Computed values

Compound	Symmetry	Case	Theory	Result	expt.
trigonal Sn4ZrS2Se8	P-3m1	P = 6 GPa	PBE+D3(BJ)	a-axis lattice constant 3.702 Å; c-axis lattice parameter 27.64 Å; volumetric mass density 6.387 g/cc; mean nearest-neighbour (NN) spacing 2.647 Å	-
tetragonal TiNbN2	P4/mmm	uniaxial [001] strain of +0.5%	GGA-PBEsol	a-axis lattice constant 3.039 Å; c-axis lattice parameter 4.317 Å; volumetric mass density 7.028 g/cc; mean nearest-neighbour (NN) spacing 2.149 Å; shortest Nb nearest-neighbour distance 2.149 Å; largest Nb–ligand distance in the first coordination shell 2.159 Å	-
orthorhombic Eu2Ge5N8	Pmn2_1	-	PBE+U	a-axis lattice constant 6.069 Å; unit-cell parameter b 7.084 Å; c-axis lattice parameter 10.01 Å	-
tetragonal GaAlP2	P-4m2	P = 3 GPa	r²SCAN	a-axis lattice constant 3.826 Å; c-axis lattice parameter 5.405 Å; volumetric mass density 3.329 g/cc; mean nearest-neighbour (NN) spacing 2.342 Å; shortest P nearest-neighbour distance 2.342 Å; largest P–ligand distance in the first coordination shell 2.342 Å	-
cubic PbSrRu2O6	Fm-3m	P = 1.5 GPa	GGA-PBEsol	a-axis lattice constant 7.828 Å; volumetric mass density 8.209 g/cc; mean nearest-neighbour (NN) spacing 2.119 Å; shortest Pb nearest-neighbour distance 2.768 Å; largest Pb–ligand distance in the first coordination shell 2.768 Å; relative change in volume ΔV/V_0 -0.756 %	-
tetragonal ZrSi3O8	P-4m2	under biaxial strain of +3% in the (001) plane	GGA-PBEsol	a-axis lattice constant 5.641 Å; c-axis lattice parameter 7.666 Å; volumetric mass density 2.066 g/cc; mean nearest-neighbour (NN) spacing 1.654 Å; shortest O nearest-neighbour distance 1.619 Å; largest O–ligand distance in the first coordination shell 1.641 Å	-
monoclinic potassium trifluorochromate(II)	-	under biaxial strain of -0.8% in the (001) plane	GGA-PBE	a-axis lattice constant 7.952 Å; unit-cell parameter b 8.681 Å; c-axis lattice parameter 5.897 Å; volumetric mass density 3.261 g/cc; mean nearest-neighbour (NN) spacing 2.154 Å; shortest F nearest-neighbour distance 1.987 Å	KCrF3 (monoclinic perovskite (I112/m), C2/m): a = 5.807, b = 5.814, c = 8.587 Å (10 K, I112/m setting, neutron powder diffraction, on the paper's own axes)
orthorhombic Cd2MnO4	Fmmm	-	GGA-PBEsol	a-axis lattice constant 5.155 Å; unit-cell parameter b 5.156 Å; c-axis lattice parameter 11.82 Å; volumetric mass density 7.265 g/cc; mean nearest-neighbour (NN) spacing 1.961 Å; shortest O nearest-neighbour distance 1.823 Å	-
hcp rhenium	-	uniaxial [1-100] strain of -0.8%	GGA-PBE	a-axis lattice constant 2.758 Å; c-axis lattice parameter 4.487 Å; volumetric mass density 20.80 g/cc; mean nearest-neighbour (NN) spacing 2.752 Å; shortest Re nearest-neighbour distance 2.752 Å; largest Re–ligand distance in the first coordination shell 2.781 Å	unstrained Re (P63/mmc): a = 2.76, c = 4.45 Å, density = 21.03 g/cm³ (293 K)
cubic Mg2PtPd	Fm-3m	uniaxial [111] strain of +1%	r²SCAN	a-axis lattice constant 6.295 Å; volumetric mass density 9.322 g/cc; mean nearest-neighbour (NN) spacing 2.718 Å; shortest Pt nearest-neighbour distance 2.719 Å; largest Pt–ligand distance in the first coordination shell 2.748 Å; mean ε_trans -0.237 %	-
rhombohedral FePt2Ni4	R-3m	-	GGA-PBE	a-axis lattice constant 2.653 Å; c-axis lattice parameter 43.94 Å; volumetric mass density 12.66 g/cc; mean nearest-neighbour (NN) spacing 2.550 Å	-
CaH4ZnO4	-	free-standing 2D crystal	GGA-PBE	a-axis lattice constant 3.432 Å; unit-cell parameter b 5.912 Å; distance between the outermost atomic planes 4.124 Å; shortest H nearest-neighbour distance 0.968 Å; largest H–ligand distance in the first coordination shell 0.969 Å	-
cubic Cu3GaN	Pm-3m	P = 10 GPa	r²SCAN	a-axis lattice constant 3.855 Å; volumetric mass density 7.954 g/cc; mean nearest-neighbour (NN) spacing 2.087 Å; shortest N nearest-neighbour distance 1.927 Å; largest N–ligand distance in the first coordination shell 1.927 Å; relative change in volume ΔV/V_0 -6.214 %	-
monoclinic CoNiGeSi	P2_1	under biaxial strain of +1.6% in the (001) plane	GGA-PBE	a-axis lattice constant 4.649 Å; unit-cell parameter b 4.628 Å; c-axis lattice parameter 4.511 Å; volumetric mass density 7.471 g/cc; mean nearest-neighbour (NN) spacing 2.378 Å; shortest Ni nearest-neighbour distance 2.367 Å	-
hexagonal HfMo2N3	P-6m2	-	GGA-PBEsol	a-axis lattice constant 2.904 Å; c-axis lattice parameter 17.05 Å; volumetric mass density 11.00 g/cc; mean nearest-neighbour (NN) spacing 2.188 Å	-
cubic CdZnGa4O8	F-43m	-	GGA-PBEsol	a-axis lattice constant 8.494 Å; volumetric mass density 6.338 g/cc; mean nearest-neighbour (NN) spacing 2.002 Å; shortest Ga nearest-neighbour distance 1.984 Å; largest Ga–ligand distance in the first coordination shell 2.029 Å	-